DFT results

- Ni5Ge3 (C2/c), +2% uniaxial strain along [001]: GGA-PBEsol lattice constant a 10.68 Å, lattice constant b 6.629 Å, lattice constant c 6.411 Å, density 8.784 g/cm³, mean distance to the nearest neighbour 2.356 Å, shortest distance from Ni to its first shell of neighbours 2.327 Å
- marcasite-type FeSe2: GGA-PBE (remark: doubtful) lattice constant a 4.802 Å, lattice constant b 5.775 Å, lattice constant c 3.598 Å, density 7.115 g/cm³, mean distance to the nearest neighbour 2.367 Å, shortest distance from Fe to its first shell of neighbours 2.367 Å; vs experimental value: a = 4.8, b = 5.782, c = 3.583 Å (diffraction, on the paper's own axes), density 7.134 g/cm³ (300 K)